Within DFT-HSE06, AgBC4P2N2 in Cmm2 is found to have a computed smallest direct gap of 4.237 eV.
Within DFT-PBEsol, Al3Ga2N3P2 in R3m, no. 160 (under 2.5 GPa pressure) is found to have a density of states within about 0.2 eV of the Fermi level of 0.115 states/eV per atom.
Within DFT-PBEsol, AgCoBa2C in P4/mmm, no. 123 is found to have a lowest optical phonon at the zone centre (negative if imaginary) of 24.42 cm⁻¹.
Within DFT-HSE06, Al4InP3As2 in Imm2, no. 44 (-2.4% (001) biaxial strain) is found to have a computed smallest direct gap of 2.275 eV, an energy relative to the unstrained cell of 10.30 meV/atom and a mean in-plane stress, positive in tension of -3.145 GPa.
Within rVV10, 2H-MoTe2 (+3% [1-100]/[0001] shear strain) is found to have a lowest optical phonon at the zone centre (negative if imaginary) of 21.00 cm⁻¹.
Within SCAN, ZnRu2V in P4/mmm, no. 123 (-1.5% strain along the [110] axis, no transverse cell relaxation) is found to have a density of states within about 0.2 eV of the Fermi level of 0.617 states/eV per atom and a mean Fermi velocity of 3.791 10⁵ m/s.
Within rVV10, TiSb2O6F2 in P-3, no. 147 is found to have an elastic constant C33 of 36.37 GPa, an elastic constant C44 of 8.59 GPa and a Poisson's ratio (Hill average) of 0.295.
Experimentally, PbO2 (Pbcn) has a volume of 13.49 Å³/atom (diffraction). alpha-PbO2 in Pbcn was studied in HSE12+SOC, where its volume equals 13.3 Å³ per atom.
When Cs2AgBiBr6 (Fm-3m) is measured, the smallest direct gap is 2.5 eV (film, optical absorption). Cs2AgBiBr6 in Fm-3m (at 2 GPa) was studied in TM, where its computed smallest direct gap equals 2.489 eV.
ordered Hf1.5Zr0.5Sn in P-4m2, no. 115 was studied in DFT-r2SCAN, where its lowest optical phonon at the zone centre (negative if imaginary) equals 60.74 cm⁻¹.
Measurements on MgF2 (P42/mnm) find a thermal conductivity of 14.6 W/(m K) (329 K). Within DFT-r2SCAN, alpha-PbO2-type MgF2 is found to have a lowest optical phonon at the zone centre (negative if imaginary) of 151.3 cm⁻¹, a mean lattice thermal conductivity at 300 K of 15.00 W/(m K) and a mean lattice thermal conductivity at 300 K with a single isotope of each element of 15.18 W/(m K).
TiCa2O4 in Pbam, no. 55 was studied in DFT-r2SCAN (remark: doubtful), where its mean electron effective mass equals 2.01 electron masses.